{"compound": "trigonal InBN2", "space_group": "P3m1", "method": "HSE06 hybrid DFT", "calculated band gap [eV]": 1.84}
{"compound": "orthorhombic ordered Ge0.5Si0.5O2", "space_group": "Cmmm", "system": "-1.6% [100] uniaxial strain", "method": "GW (G0W0 from PBE)", "calculated band gap [eV]": 5.67}
{"compound": "NaCl-type tin monophosphide", "method": "optB86b-vdW", "calculated band gap [eV]": 0.00}
{"compound": "rhombohedral PbTaCSn", "space_group": "R3m", "method": "DFT-LDA", "calculated band gap [eV]": 0.00}
{"compound": "YCu4Al8", "space_group": "I4/mmm", "system": "+1.5% biaxial strain in the (001) plane", "method": "DFT (PBEsol)", "calculated band gap [eV]": 0.00}
{"compound": "molybdenum dibromide dioxide", "system": "two-dimensional crystal, both in-plane lattice constants changed by -0.5%", "method": "HSE06@PBE", "calculated band gap [eV]": 2.58}
{"compound": "Li2SnWO6", "space_group": "R3", "method": "PBEsol0", "calculated band gap [eV]": 4.63}
{"compound": "In8Te4Se3S", "system": "sheet", "method": "PBE0@PBE", "calculated band gap [eV]": 2.44}
{"compound": "monoclinic HfWO5", "space_group": "Pm", "system": "[010]–[001] shear strain: +3.6%", "method": "HSE06@PBE", "calculated band gap [eV]": 3.33}
{"compound": "rhombohedral ordered Si0.5Ge0.5", "space_group": "R-3m", "system": "biaxially strained by +3% in the (10-10) plane", "experiment": "Si0.5Ge0.5 (alloy, amorphous): optical gap 1.43 eV (film, hydrogenated a-Si,Ge:H, about 50 at.% Ge, magnetron sputtered, Tauc plot)", "method": "DFT (PBE)", "calculated band gap [eV]": 0.00}
{"compound": "tetragonal AgBS2", "space_group": "I-42d", "method": "DFT (PBE)", "calculated band gap [eV]": 2.06}
{"compound": "orthorhombic strontium stannate", "space_group": "Imma", "system": "biaxially strained by -0.75% in the (001) plane", "experiment": "unstrained SrSnO3 (Pnma): band gap 4.1 eV", "method": "HSE06@PBE", "calculated band gap [eV]": 3.17}
{"compound": "trigonal Si3Ge2Sn", "space_group": "P3m1", "system": "biaxially strained by +0.5% in the (0001) plane", "method": "r2SCAN meta-GGA", "calculated band gap [eV]": 0.39}
{"compound": "hexagonal NbSiC2", "space_group": "P63mc", "system": "pressurized to 12 GPa", "method": "DFT (PBE)", "calculated band gap [eV]": 0.00}
{"compound": "MgGePBi", "space_group": "R3m", "system": "+0.8% uniaxial strain along [1-100]", "method": "DFT (PBE)", "calculated band gap [eV]": 0.00}
{"compound": "wurtzite zinc selenide", "space_group": "P63mc", "experiment": "band gap 2.8 eV (wurtzite, 300 K, direct)", "method": "GW (G0W0 from PBEsol)", "calculated band gap [eV]": 2.37}
{"compound": "cubic SrHfO3", "space_group": "Pm-3m", "experiment": "band gap 6.1 eV (cubic perovskite)", "method": "WC", "calculated band gap [eV]": 3.73}
{"compound": "Zn2InAl3O8", "space_group": "R-3m", "system": "at 12 GPa", "method": "DFT (PBE)", "calculated band gap [eV]": 3.15}
{"compound": "trigonal ordered WS0.75Se1.25", "space_group": "P3m1", "system": "P3m1 site ordering, fraction of unlike pairs = 25%", "method": "HSEsol", "calculated band gap [eV]": 1.12}
{"compound": "monoclinic tin tetrachloride", "space_group": "P2/c", "system": "(001)-plane biaxial strain: +2.4%, cell clamped out of plane", "method": "HSE06@PBE", "calculated band gap [eV]": 3.79}
{"compound": "monoclinic Al6As2PSb3", "space_group": "Cm", "method": "GLLB-SC", "calculated band gap [eV]": 1.30}
{"compound": "HfTiNbN3", "space_group": "I4mm", "system": "+1% uniaxial strain along [110]", "method": "r²SCAN+SOC", "calculated band gap [eV]": 0.00}
{"compound": "orthorhombic tantalum pentoxide", "space_group": "Cmmm", "system": "-1.5% [001] uniaxial strain", "experiment": "unstrained Ta2O5 (phase not stated): band gap 4.0 eV (approximate)", "method": "HSE06@PBE", "calculated band gap [eV]": 4.02}
{"compound": "rhombohedral lithium hydroxide", "space_group": "R3m", "system": "under uniaxial strain of -4.5% in the [0001] direction, other dimensions fixed", "method": "HSE03", "calculated band gap [eV]": 6.58}